Computed values

We ran CHGNet 0.3.0 (machine-learned potential) on Pd₅La (space group P6/mmm) and found that its V/N is 19.0 Å^3/atom. In experiments on it, the volume is 17.97 Å³/atom (diffraction).

We ran PBE on B-niobium pentoxide (space group C2/c) (remark: doubtful) and found that its mean nearest-neighbour (NN) spacing is 1.864 Å.

When HgTe (mercury telluride) (space group P3₂21) is calculated with PBEsol, the compression modulus is 32 GPa. Experimentally, HgTe (F-43m) has a bulk modulus of 47.59 GPa.

When PtCoFe₆ (space group P4/mmm) (-2% axial strain in the [110] direction) is calculated with PBE, the length of lattice vector a is 4.084 Å, the c is 5.878 Å, the ρ is 9.980 g/cm³, the mean nearest-neighbour (NN) spacing is 2.494 Å, the minimum distance from Co to its nearest neighbors is 2.471 Å and the longest center-to-vertex distance in the Co coordination polyhedron is 2.471 Å.

We ran PBE on cubic perovskite calcium titanate and found that its V/N is 11.7 Å^3/atom. In experiments on CaTiO3 (Pnma), the volume is 11.18 Å³/atom (298 K, diffraction).

When LiNaO₂ (space group P6₃/mmc) is calculated with PBEsol, the electron band mass is 1.31 m₀.

When Pb2TeS (space group P4/mmm) is calculated with r2SCAN, the V/N is 31.1 Å^3/atom.

We ran MACE-MPA-0 (machine-learned potential) on Zn₂Cd₃SnO₆ (space group P3m1) and found that its enthalpy of formation is -1.23 eV per atom.

We ran r2SCAN on RhLaGe₃ (space group I4mm) (under biaxial strain of +3% in the (110) plane, other dimensions fixed) and found that its mean nearest-neighbour (NN) spacing is 2.619 Å, its minimum distance from La to its nearest neighbors is 3.223 Å and its longest center-to-vertex distance in the La coordination polyhedron is 3.659 Å.

When ZnSiN₂ (zinc silicon nitride) (space group R3m) (under biaxial strain of +2.4% in the (0001) plane) is calculated with PBE0@PBE, the theoretical minimum direct band gap is 2.640 eV.

When L12 Ni₃Cu is calculated with MACE-MPA-0 (machine-learned potential), the V/N is 11.2 Å^3/atom.

When PtTe2 (space group P-3m1) is calculated with PBE+D3(BJ), the N(EF) is 0.452 states/eV per atom.

We ran PW91 on HgCdTe₂ (space group P3m1) (external pressure of 1 GPa) and found that its V/N is 35.7 Å^3/atom.

We ran GW (G0W0 from PBE) on GeC₅ (space group P3m1) (under biaxial strain of +1.2% in the (0001) plane) and found that its theoretical Eg is 1.99 eV.

We ran PBE on Co₄Li₃O₄F₃ (space group I4/mmm) (under biaxial strain of -2% in the (001) plane) and found that its V/N is 9.1 Å^3/atom.

When Ga2InB3N6 (space group P3m1) is calculated with PBE, the V/N is 9.4 Å^3/atom.

We ran PBEsol on a sheet of GaS (gallium(II) sulfide) (lattice fixed to that of GaSe) and found that its ionisation energy is 6.08 eV.

We ran LDA on Al2SbAs (space group P-4m2) and found that its lowest q = 0 optical phonon frequency ν_opt (minus sign if imaginary) is 48.57 cm-1.

When NiNbB₂ (space group Pnma) is calculated with PBE, the V/N is 9.7 Å^3/atom.

When NiPtRu₆Si₄ (space group Pm) is calculated with PBE, the V/N is 13.2 Å^3/atom.

When PtNiSe₂ (space group P3̄m1) is calculated with MACE-MPA-0 (machine-learned potential), the V/N is 17.6 Å^3/atom.

When TiSiO₄ (titanium orthosilicate) (space group Cmmm) is calculated with WC, the directional harmonic mean hole mass ⟨1/mh*⟩⁻¹ is 1.859 m₀.

When BiAuMg (space group P4/nmm) is calculated with PET-OMat-S (machine-learned potential), the lowest q = 0 optical phonon frequency ν_opt (minus sign if imaginary) is -38.45 cm-1.

We ran r2SCAN on Ni₅PtFeMn (space group Immm) (+2% [001] uniaxial strain, lateral dimensions fixed) and found that its net magnetic moment μ is 1.34 μ_B/atom.

When LaKO₂ (space group R3̄m) (under biaxial strain of +2.4% in the (101̄0) plane) is calculated with HSE06@PBE, the theoretical minimum direct band gap is 5.314 eV.

When Zn₂CdMgTe₄ (space group P4̄m2) is calculated with PBE (remark: without LO-TO splitting), the ω_max(Γ) is 272 cm-1.

When SnGe₂SeTe₂ (space group P3m1) is calculated with LDA (remark: doubtful: the gap is so narrow that the bands may be inverted), the electron band mass is 0.15 m₀.

When Cd3NiO4 (space group I4mm) (on the lattice of Cd3PbO4) is calculated with r2SCAN+rVV10 (remark: doubtful), the density of states N(E) averaged over approximately EF ± 0.2 eV is 0.109 states/eV per atom.

We ran PET-OMat-S (machine-learned potential) on NiCo₃Fe (space group Cm) and found that its lowest q = 0 optical phonon frequency ν_opt (minus sign if imaginary) is 133.7 cm-1.

We ran AM05 on Be₂RbBO₃F₂ (space group R32) and found that its electron band mass is 0.55 m₀.

We ran PW91 on ReAuCuCl₆ (space group R3) and found that its net magnetic moment μ is 0.33 μ_B/atom.

When CdInAlO4 (space group R3m) (-0.75% biaxial strain in the (0001) plane) is calculated with PBEsol, the lowest q = 0 optical phonon frequency ν_opt (minus sign if imaginary) is 67.28 cm-1.